Task: estimate the r²SCAN result for neutral V_Mg in trigonal AlCuPdY3Mg3 in P3 (27-atom supercell).
Answer: density of states N(E) averaged over approximately EF ± 0.4 eV 0.711 states/eV per atom

Q: What does MVS give for a slab model of the (110) surface of B4CO4 (film thickness ~12 Å, plane indexed on the ordered lattice)?
A: The electron affinity χ is 2.4 eV.

Q: What does GGA-PBEsol give for monoclinic ordered In0.4Ga0.6P0.8As0.2 in Cm?
A: The polycrystalline longitudinal elastic wave velocity vl is 5.231 km/s, the transverse wave speed cT in a polycrystalline solid is 2.960 km/s and the elastic Debye temperature θD is 346.7 K.

Q: What does r²SCAN+SOC give for neutral Al_Ti in hexagonal Al3TiZr2 in P63/mmc (pure-element reservoirs, 36-atom supercell)?
A: The E_form is -1.1 eV.

Task: estimate the LDA result for monoclinic FeMn3B3C in Pm.
Answer: calculated electronic band gap 0.0 eV

Q: What does LDA give for neutral V_Mg (12-fold site) in hexagonal Ga2CuMg6 in P-62m (27-atom supercell)?
A: The density of states N(E) averaged over approximately EF ± 0.4 eV is 0.371 states/eV per atom.

Task: estimate the r²SCAN result for the (001) face of cubic Ca2NH in Fd-3m (12.5 Å thick film).
Answer: valence band maximum below the vacuum level 3.1 eV

Q: What does HSE06 give for hexagonal IrFe3Sc2 in P63/mmc (remark: doubtful: the run may have ended in a false, metastable or unconverged electronic or spin state)?
A: The density of states N(E) averaged over approximately EF ± 0.4 eV is 0.409 states/eV per atom and the maximum atom-resolved spin moment is 3.184 Bohr magnetons.

Task: estimate the HSE06 result for a slab model of the (001) surface of Ni2Co5 (roughly 11 Å in thickness, corresponding to a {210} face of the cubic parent) (remark: doubtful: the run may have ended in a false, metastable or unconverged electronic or spin state).
Answer: work function φ 4.1 eV

Task: estimate the GGA-PBEsol result for the (0001) face of hexagonal Bi in P63/mmc (10.4 Å thick film).
Answer: calculated electronic band gap 0.0 eV
When Bi (phase not stated) is measured, the band gap is 0.8 eV (monolayer, planar honeycomb bonded to SiC(0001), topologically nontrivial gap).

Q: What does optB88-vdW give for neutral V_O (4-fold site) in trigonal Pm2O3 in P-3m1 (30-atom simulation cell, O-rich chemical potentials) (remark: doubtful: it includes the strain energy of another functional's geometry)?
A: The E_form is 7.0 eV.

Task: estimate the PET-MAD-S 1.6 (machine-learned potential) result for Cd2Hg3S3Se2 in Imm2.
Answer: formation energy -0.5 eV per atom

Task: estimate the GGA-PBEsol result for Ga substituting for Zn (11-fold site) in Ir2AuZn4 in Cmmm (1 in 16).
Answer: density of states N(E) averaged over approximately EF ± 0.4 eV 0.283 states/eV per atom

Q: What does HSE06 give for the (100) face of orthorhombic Ti2HfSiO8 in Cmm2 (9.6 Å thick film)?
A: The average nearest-neighbour interatomic distance is 1.804 Å, the film thickness measured between the outermost atomic centers is 8.959 Å and the minimum nearest-neighbour distance is 1.691 Å.

Q: What does HSE06 give for MgLa12In3 in P4/mmm?
A: The formation energy is -0.3 eV per atom.

Task: estimate the GGA-PBEsol result for vanadium replacing Si in tetragonal CdCuAgSiTe4 in I-4 (sublattice concentration 1/5).
Answer: net spin magnetic moment per cell 1 Bohr magnetons and maximum atom-resolved spin moment 1.249 Bohr magnetons

Task: estimate the r²SCAN result for neutral V_Rh in tetragonal PdRhLaSbAs in P4/nmm (30-atom supercell).
Answer: density of states N(E) averaged over approximately EF ± 0.4 eV 0.414 states/eV per atom

Q: What does PET-OMat-S (machine-learned potential) give for AuSnInSe3 in Cmcm?
A: The compression modulus is 35 GPa.

Task: estimate the PBEsol+D3(BJ)+U+SOC result for the (11-20) face of rhombohedral GdNaSe2 in R-3m (4.1 Å thick film) (remark: doubtful: it includes the strain energy of another functional's geometry).
Answer: surface formation energy 0.9 J/m^2

Task: estimate the r²SCAN result for neutral Se_In in a sheet of InSbSSe2 (pure-element reservoirs, 35-atom supercell).
Answer: E_form 2.5 eV

Q: What does HSE06 give for rhombohedral BiSr3O6 in R-3?
A: The formation energy is -1.9 eV per atom.

Q: What does evGW0@r²SCAN give for monoclinic ZnCd2Te3 in Cc?
A: The calculated electronic band gap is 1.8 eV.

Q: What does r²SCAN give for neutral O_i in monoclinic Ga9Ir2Y3 in C2/m (pure-element reservoirs, 28-atom supercell)?
A: The E_form is -2.4 eV.

Q: What does PET-OMat-S (machine-learned potential) give for cubic AgNi4S8 in F-43m?
A: The isotropic shear modulus μ (Hill approximation) is 24.08 GPa, the isotropic Young's modulus in the Voigt–Reuss–Hill (VRH) scheme is 64.79 GPa, the c11 is 90.45 GPa, the c12 is 59.39 GPa, the c44 is 32.32 GPa and the VRH Poisson's ratio is 0.345.

Q: What does HSE06 give for a slab model of the (110) surface of SnRuSc2 (slab thickness of about 9 Å, indexed in the ordered cell, Ru atoms nearest the surface replaced with Fe)?
A: The net magnetization is 0.3 Bohr magnetons per atom.

Q: What does HISS give for Os_Ru in orthorhombic Al2Ru in Fddd (sublattice concentration 1/8) (remark: doubtful: the step to a band edge, which was taken from another method's bands, may not hold here)?
A: The calculated largest energy gap near the Fermi level is 0.824 eV and the calculated energy separation between the highest filled and lowest empty states is 0.824 eV.
When undoped Al2Ru (Fddd) is measured, the band gap is 0.3 eV (polycrystal, 95% dense, Arrhenius fit of resistivity above 500 K).

Task: estimate the HSE06 result for the (110) face of tetragonal GeSi2 in I41/amd (6.9 Å slab, dangling bonds saturated with H).
Answer: electron affinity χ 3.2 eV

Task: estimate the r²SCAN result for the (010) face of monoclinic Cs2Ge3Te5 in C2/m (6.5 Å thick film).
Answer: work function φ 4.1 eV

Q: What does r²SCAN+rVV10 give for tetragonal Ni15CoFe4 in P4/mmm (remark: doubtful: it includes the strain energy of another functional's geometry)?
A: The formation energy is -0.1 eV per atom.

Q: What does LDA give for Bi substituting for S (site 2 of 2) in Ga3Se2S in P3m1 (1 in 6) (remark: doubtful)?
A: The net spin magnetic moment per cell is 0.192 Bohr magnetons and the maximum atom-resolved spin moment is 0.053 Bohr magnetons.

Q: What does LDA give for Ga_Si (site 1 of 2) in trigonal Zr2Si in P31m (sublattice concentration 1/9)?
A: The density of states N(E) averaged over approximately EF ± 0.4 eV is 0.887 states/eV per atom.

Task: estimate the PET-MAD-S 1.6 (machine-learned potential) result for orthorhombic AgV2S4 in Imm2.
Answer: cell volume per atom 19 Å3/atom